| crystal | symmetry | case | functional | volume [Å³ per atom] | experimental value |
|---|---|---|---|---|---|
| tetragonal Cu2YLaO2Te2 | P4mm | - | PBEsol | 18.8 | - |
| rhombohedral potassium yttrium telluride KYTe2 | R-3m | - | SevenNet-0 (machine-learned potential) | 36.3 | - |
| Mo3S4SeTe | Cm | at 4 GPa | GFN1-xTB (tight binding) | 17.5 | - |
| orthorhombic intermetallic FePt2Ni | Cmmm | - | r²SCAN+rVV10 | 13.4 | - |
| K2ZnSnBi2 | P3m1 | - | optB86b-vdW | 38.0 | - |
| orthorhombic intermetallic TaNbNi | Fmmm | - | SevenNet-l3i5 (machine-learned potential) | 15.8 | - |
| hexagonal intermetallic LaNiGa | P-6m2 | - | AM05 | 20.5 | LaNiGa (P21/c): volume = 20.64 Å³/atom (diffraction) |
| WCu2 | P6/mmm | - | PBEsol | 12.7 | - |
| rhombohedral LiLaSTe | R-3m | -0.75% biaxial strain in the (10-10) plane | SevenNet-0 (machine-learned potential) | 27.5 | - |
| rhombohedral Zn5HgS4Te2 | R3 | - | LDA | 22.0 | - |
| tetragonal tin silicide SnSi2 | I-4m2 | at 4 GPa | PBEsol | 23.2 | - |
| tetragonal barium zirconium tin nitride Ba2ZrSnN4 | I-4 | - | PET-OMAD-S (machine-learned potential) | 18.8 | - |
| tetragonal ZnAl2Te4 (zinc aluminum telluride) | P-42m | - | LDA | 28.7 | - |
| tetragonal BiSeO | I4/mmm | - | PBEsol+D3 | 20.2 | - |
| orthorhombic SrSiAsP | I212121 | - | r²SCAN | 24.2 | - |
| BaGa2SiIn | Fmm2 | - | PBEsol | 23.2 | - |